{"compound": "LaCu3SeS2", "space_group": "No. 62", "system": "hydrogen in an interstitial position", "method": "the study of a defect (r2SCAN, against HSE06's band edges)", "formation energy of the defect with the Fermi level at mid-gap, under growth conditions that favour it [eV]": 1.61}
{"compound": "BiAsO4 (bismuth arsenate)", "space_group": "No. 141", "method": "r2SCAN+rVV10", "volumetric mass density [g/cm^3]": 6.83, "energy above the lowest-energy combination of other phases [meV per atom]": 35, "E_coh per atom [eV/atom]": 4.30, "experimental value": "BiAsO4 (monoclinic, P21/c): density 7.14 g/cm³ (298 K)"}
{"compound": "intermetallic Ni2ZnGa", "space_group": "No. 123", "method": "DFT (r2SCAN)", "net magnetization [Bohr magnetons per atom]": 0.00}
{"compound": "BN (boron nitride)", "space_group": "No. 190", "method": "r2SCAN+rVV10", "net magnetization [Bohr magnetons per atom]": 0.00}
{"compound": "Ag7MgBeAl7Te16 (001)", "space_group": "No. 3", "method": "DFT (r2SCAN)", "remark": "may be polar", "specific surface energy [J/m²]": 0.36}
{"compound": "hafnium tantalum tin carbide Hf6Ta3Sn4C6", "space_group": "No. 164", "method": "DFT-LDA", "average volume per atom [A^3/atom]": 15.0}
{"compound": "radium tin selenide RaSn2Se5", "space_group": "No. 55", "method": "r2SCAN+rVV10", "formation enthalpy [eV/atom]": -0.85}
{"compound": "L12 scandium trialuminide (110)", "space_group": "No. 221", "method": "DFT (r2SCAN)", "specific surface energy [J/m²]": 1.56}
{"compound": "molybdenum gold silicide Mo3Au2Si6", "space_group": "No. 139", "method": "DFT (r2SCAN)", "formation enthalpy [eV/atom]": -0.23}
{"compound": "potassium tin arsenide KSnAs", "space_group": "No. 186", "system": "elements: metals", "method": "DFT (r2SCAN)", "lowest antisite pair formation energy [eV]": 1.17}
{"compound": "KBa7In4Nb4O24", "space_group": "P-43m", "system": "(210) surface", "method": "DFT (r2SCAN)", "specific surface energy [J/m²]": 1.30}
{"compound": "lithium zinc sulfide Li2ZnS2", "space_group": "No. 137", "method": "DFT (r2SCAN)", "net magnetization [Bohr magnetons per atom]": 0.00}
{"compound": "potassium beryllium titanium oxide K2BeTiO4", "space_group": "No. 29", "method": "r2SCAN+rVV10", "volumetric mass density [g/cm^3]": 3.02, "energy above the lowest-energy combination of other phases [meV per atom]": 45, "E_coh per atom [eV/atom]": 5.49}
{"compound": "NbCu3Po4", "space_group": "No. 215", "method": "r2SCAN+rVV10", "formation enthalpy [eV/atom]": -0.08}
{"compound": "CdZn3In2Al2As4S4", "space_group": "Cmm2", "method": "DFT (r2SCAN)", "shear modulus G [GPa]": 31, "Young's modulus of elasticity [GPa]": 81}
{"compound": "intermetallic Nb3Rh11Cu4 (010)", "space_group": "No. 65", "method": "RPBE", "remark": "on (010), next to Cu", "dissociative adsorption barrier of gas-phase CO2 (RPBE) [eV]": 1.55, "RPBE energy of the CO2 dissociation transition state relative to the gas-phase molecule and clean surface [eV]": 1.55, "E_ads(dissociated CO2, adjacent fragments, RPBE) [eV]": 1.05}
{"compound": "Re7CN2", "space_group": "No. 187", "method": "DFT (PBEsol)", "bulk modulus K [GPa]": 424}
{"compound": "Mg6SeS5", "space_group": "No. 12", "method": "DFT (r2SCAN)", "net magnetization [Bohr magnetons per atom]": 0.00}
{"compound": "Ba2O(O2)", "space_group": "No. 129", "system": "start: r²SCAN", "method": "GW (G0W0 from r2SCAN)", "calculated energy gap [eV]": 3.53}
{"compound": "K2Ti2O5", "space_group": "C2/m", "method": "DFT (r2SCAN)", "equilibrium crystal shape (ECS) elongation": 1.83, "flatness of the equilibrium crystal shape": 1.3, "relative area of the most exposed facet family in the Wulff construction [%]": 42, "surface energy weighted by Wulff facet area fractions [J/m²]": 0.44, "5 nm particle formation energy [eV/atom]": -2.822, "Wulff crystal sphericity": 0.82}
{"compound": "Li4Sc3Zr7Co8Cu3Sn6Sb4", "space_group": "Cm", "system": "(100) surface, no spin", "method": "DFT (r2SCAN)", "remark": "may be polar", "specific surface energy [J/m²]": 1.47}
{"compound": "intermetallic Ni8Ir18Sn (110)", "space_group": "No. 71", "system": "nonmagnetic calculation", "method": "DFT (r2SCAN)", "specific surface energy [J/m²]": 2.01}
{"compound": "pyrite-type platinum diantimonide", "space_group": "No. 205", "method": "r2SCAN+rVV10", "formation enthalpy [eV/atom]": -0.53, "experimental value": "formation enthalpy -161 kJ/mol (at 298 K, by direct synthesis calorimetry)"}
{"compound": "ordered W0.5Mo0.5B", "space_group": "No. 109", "method": "DFT-LDA", "volumetric mass density [g/cm^3]": 12.47, "energy above the lowest-energy combination of other phases [meV per atom]": -3, "density of states at the Fermi level [per eV per atom]": 0.31}